Calculated properties

Au2LiF6 [P321, No. 150], on the lattice of LiCu2F6 by r2SCAN → average nearest-neighbor distance ⟨d_NN⟩ 1.936 Å, mean distance d_avg of the 6 nearest atoms from the Au site 2.065 Å
Cr7Ge [Pm-3] by HSE06 → bulk modulus B_0 273 GPa
HgZnSeTe [P3m1, No. 156] by BEEF-vdW → mean atomic volume 30.9 Å^3/atom
In6TeSe2S3 [P3m1, No. 156], -3% uniaxial strain along [11-20] by HSE06+D3 → calculated minimum vertical band gap 0.522 eV, ΔE vs. the undeformed cell 5.535 meV/atom, axial stress under uniaxial loading (tensile positive) -2.067 GPa
L12 Al3Nb by PBEsol → ΔE_f -0.27 eV/atom [lab value: Al3Nb (I4/mmm): formation enthalpy -28.4 kcal/mol (298 K)]
La2Se2HF [P-6m2, No. 187] by PET-MAD-S 1.6+D3(BJ) (machine-learned potential) (remark: without LO-TO splitting) → highest phonon wavenumber at q = 0 (without LO–TO splitting) 907 cm⁻¹
UGeSe [I4/mmm, No. 139], +0.5% uniaxial strain along [001] by PBEsol → net magnetization 0.61 μB per atom
PuSb [Fm-3m], +2.25% biaxial strain in the (001) plane by SevenNet-0 (machine-learned potential) → mean atomic volume 31.9 Å^3/atom [lab value: unstrained PuSb (Fm-3m): volume 30.15 Å³/atom (diffraction)]
SnCd2La5 [I4/mcm, No. 140], -1.2% biaxial strain in the (001) plane by r2SCAN → N(E) within ~0.4 eV of E_F 1.197 states/eV per atom, ΔE vs. the undeformed cell 1.975 meV/atom, mean in-plane stress σ_∥ (positive = tensile) -0.807 GPa
MnS2 [P63mc, No. 186], -1.2% biaxial strain in the (0001) plane by optB88-vdW → net magnetization 0.92 μB per atom
ScSi2 [Fm-3m, No. 225] by r²SCAN-L → ΔE_f 0.14 eV/atom
Se2F [C2/m] by rev-vdW-DF2 → ρ_calc 4.945 g/cm3, average nearest-neighbor distance ⟨d_NN⟩ 2.354 Å, a 10.97 Å, b lattice parameter 3.444 Å, unit cell dimension c 7.604 Å, lattice angle β of the conventional cell 124.1 deg
C8H6N2O2S4 [P-1], at 0.5 GPa by rVV10 (remark: doubtful: the cell isn't fully relaxed) → harmonic average of the effective mass of holes over crystal directions 0.670 m0
CoCr3 [Pm-3n, No. 223], -1.6% uniaxial strain along [001] by r2SCAN → net magnetization 0.68 μB per atom
AgLa5S8 [I-4, No. 82], +1.6% biaxial strain in the (100) plane by PBEsol → mean atomic volume 23.0 Å^3/atom
PdPtNi6 [P-6m2], spins alternating (0001) planes by PBEsol → mean atomic volume 11.5 Å^3/atom
CoPSe [P21/c], at 6 GPa by HSE06 → mean atomic volume 14.1 Å^3/atom
In5P3As2 [C2, No. 5] by r²SCAN+D3(BJ) (remark: doubtful: it includes the strain energy of another functional's geometry) → ΔE_f -0.37 eV/atom
NaUO4 [R-3m], +3.6% biaxial strain in the (0001) plane by PBEsol (remark: without LO-TO splitting) → highest phonon wavenumber at q = 0 (without LO–TO splitting) 760 cm⁻¹
V5Se4 [I4/m, No. 87], +0.75% biaxial strain in the (001) plane by MVS (remark: doubtful: the average over energy may be far from the value at the Fermi level itself, and can even change the other way) → N(E) within ~0.2 eV of E_F 0.729 states/eV per atom
Mn2UGe2 [I4/mmm, No. 139], +1.2% biaxial strain in the (001) plane by HISS → calculated E_gap 0.00 eV [lab value: unstrained Mn2UGe2 (ThCr2Si2 type, I4/mmm): band gap 0 eV (a metal, no gap)]
PbGe3 [R3m, No. 160], on the lattice of SnGe3 by PBEsol → calculated E_gap 0.00 eV
IrIn4 [Im-3m], on the lattice of CoIn4 by r2SCAN → N(E) within ~0.2 eV of E_F 0.730 states/eV per atom
C7H7ClO4 [P-1, No. 2], at 1 GPa by r²SCAN+D3(BJ) (remark: doubtful: two programs disagree under rVV10) → harmonic average of the effective mass of holes over crystal directions 3.866 m0